With GGA-PBEsol, we obtain for orthorhombic In₄O₄SSe in #47 (-1% biaxial strain in the (001) plane) a volume per atom of 17.2 Å^3/atom. With LDA, we obtain for cubic Ag₂LiGe in #225 a volume per atom of 15.2 Å^3/atom. In the lab, Ag2LiGe (Fm-3m) shows a volume of 15.82 Å³/atom (diffraction). With GGA-PBE, we obtain for rhombohedral KAsF₆ in #148 (-3% uniaxial strain along [11-20]) a volume per atom of 15.4 Å^3/atom. When unstrained KAsF6 (R-3) is measured, the volume is 14.17 Å³/atom (291 K, diffraction). Calculations on orthorhombic SiH₄ in #63 with GGA-PBEsol yield a volume per atom of 6.8 Å^3/atom. Calculations on HfTiS4 in R-3m with GGA-PBEsol yield a volume per atom of 16.9 Å^3/atom. Calculations on trigonal Al₄ScBN₆ in #156 with SevenNet-0 (machine-learned potential) yield a volume per atom of 10.5 Å^3/atom. Calculations on hcp Fe with GGA-PBE yield a volume per atom of 10.2 Å^3/atom. Measurements on Fe (Im-3m) find a volume of 11.84 Å³/atom (diffraction). With SCAN, we obtain for cubic RuMoV₂ in #225 (at 6 GPa) a volume per atom of 13.4 Å^3/atom. Calculations on Hf5Se6Te4 in P3m1 with rev-vdW-DF2 yield a volume per atom of 26.8 Å^3/atom. Calculations on monoclinic CuCo in #12 (-1.6% uniaxial strain along [100]) with PET-OMat-S (machine-learned potential) yield a volume per atom of 11.3 Å^3/atom. Calculations on Cr3Ge in Pm-3m (-2.25% biaxial strain in the (111) plane) with GGA-PBEsol yield a volume per atom of 11.6 Å^3/atom. With LDA, we obtain for tetragonal ZrMgO₃ in #99 a volume per atom of 13.3 Å^3/atom. With LDA, we obtain for rhombohedral Be₃CaO₈ in #148 a volume per atom of 7.5 Å^3/atom. With GFN1-xTB (tight binding), we obtain for osbornite (TiN) (+2.25% biaxial strain in the (001) plane) a volume per atom of 9.4 Å^3/atom. Experimentally, unstrained TiN (Fm-3m) has a volume of 9.49 Å³/atom (diffraction). Calculations on rhombohedral BiLiO₃ in #167 with SevenNet-0 (machine-learned potential) yield a volume per atom of 12.7 Å^3/atom. With MACE-MPA-0 (machine-learned potential), we obtain for monoclinic Al₄Pt in #12 (at 10 GPa) a volume per atom of 14.5 Å^3/atom.